formula	space group	system	functional	remark	result	observed
monoclinic ordered GeAs$_{0.5}$P$_{0.5}$	#8	-	PBE0@PBE	-	calculated E$_{gap}$ 1.13 eV	-
monoclinic ordered SnTe$_{0.5}$SSe$_{0.5}$	#8	-	RPBE+D3+SOC	-	near-Fermi-level density of states (DOS, window half-width ≈ 0.4 eV) 0.171 states/eV per atom	-
FeNiS4	P2/m	(110) surface, 8.1 Å film	optB88-vdW	doubtful: it includes the strain energy of another functional's geometry	γ$_{surf}$ 0.62 J m-2	-
orthorhombic ordered W$_{0.5}$Mo$_{0.5}$Si$_2$	#65	(100) slab, thickness t = 9.1 Å	GGA-PBEsol	-	E$_{vac}$ − E$_F$ 4.39 eV	-
bcc indium	-	substitutional Cd ($\mathrm{Cd_{In}}$), substituted fraction x = 1/32	GGA-PBE	doubtful: it includes the strain energy of another functional's geometry	ΔE$_{sub}$ -0.03 eV	-
monoclinic indium monotelluride (InTe)	#12	(100) slab, thickness t = 11.5 Å	PW91	doubtful: it includes the strain energy of another functional's geometry	γ$_{surf}$ 0.27 J m-2	-
rhombohedral nickel(II) oxide (NiO)	#166	substitutional N on the O site ($\mathrm{N_{O}}$), substituted fraction x = 1/14	PW91	-	calculated widest band gap in the vicinity of the Fermi level 0.382 eV; calculated gap between the highest occupied and lowest unoccupied levels 0.000 eV	undoped NiO (R-3m): band gap 4.0 eV (powder, O K-edge x-ray emission and absorption)
orthorhombic dinickel silicide (Ni$_2$Si)	#62	-	GGA-PBE	-	near-Fermi-level density of states (DOS, window half-width ≈ 0.4 eV) 0.424 states/eV per atom	-
platinum (Pt)	-	substitutional Ni ($\mathrm{Ni_{Pt}}$), x_Ni = 6.25%	r²SCAN	-	a-axis length 3.921 Å; mean dopant-site bond length (CN = 12) 2.744 Å; relative change in mean atomic volume -1.722 %	-
L12 TiPt$_3$	-	(111) slab, thickness t = 11.3 Å	GGA-PBEsol	-	near-Fermi-level density of states (DOS, window half-width ≈ 0.2 eV) 0.444 states/eV per atom	-
monoclinic Hf$_2$N$_2$O	#12	(100) slab, thickness t = 17.8 Å	optB88-vdW	-	IP 4.86 eV	-
NbReSi	P31m	neutral Re vacancy, 27-atom cell	rev-vdW-DF2	-	near-Fermi-level density of states (DOS, window half-width ≈ 0.4 eV) 0.476 states/eV per atom	-
monoclinic WMo$_2$S$_3$Se$_3$	#8	-	PBE+D3(BJ)	-	mean interlayer spacing ⟨d⟩ 6.212 Å	-
cubic Cs$_2$LiIrC$_6$N$_6$	#225	neutral N monovacancy ($\mathrm{V_{N}}$), 32-atom cell, chemical potentials of the pure elements	GGA-PBEsol	doubtful: the cell's symmetry or starting geometry may have kept it from a lower structure	formation enthalpy 5.15 eV	-
L12 PdPt$_3$	-	(111) slab, thickness t = 11.4 Å	GGA-PBEsol	doubtful: it includes the strain energy of another functional's geometry	γ$_{surf}$ 1.99 J m-2	-
monoclinic IrCo$_6$	#12	(100) slab, thickness t = 8.2 Å	GGA-PBEsol	-	γ$_{surf}$ 2.55 J m-2	-
MgZnO2	Cm	(010) surface, 8.2 Å film	r²SCAN	-	mean nearest-neighbour distance 1.920 Å; z$_{max}$ − z$_{min}$ of the slab's atomic positions 6.528 Å; minimum nearest-neighbour distance 1.860 Å	-
Si4C3Ge	Cm	-	PW91	-	near-Fermi-level density of states (DOS, window half-width ≈ 0.4 eV) 0.129 states/eV per atom	-
Pb3SnO4	Pm	sheet, 2 layers	rev-vdW-DF2	-	cleaving energy 0.36 J m-2	-
triclinic ordered Sr$_{0.5}$Ca$_{0.5}$MgO$_4$	#2	-	GGA-PBEsol	-	formation energy -1.88 eV/atom	-
InGaSSe	R3m	sheet, 1 layer	PBE+D3(BJ)	-	electron affinity 4.50 eV	-
orthorhombic CoNiGeSi	#25	-	PET-OMat-S (machine-learned potential)	doubtful: it relaxed to a cell whose proportions differ from the given one's by over 8%	formation energy -0.28 eV/atom	-
hexagonal indium monosulfide (InS)	#194	2D sheet, 1L nanosheet	PBE0@PBE	-	IP 7.28 eV	-
Si3Ge2Sn	P3m1	(11-20) surface, 4.0 Å film, hydrogen-capped	GGA-PBE	-	electron affinity 2.93 eV	-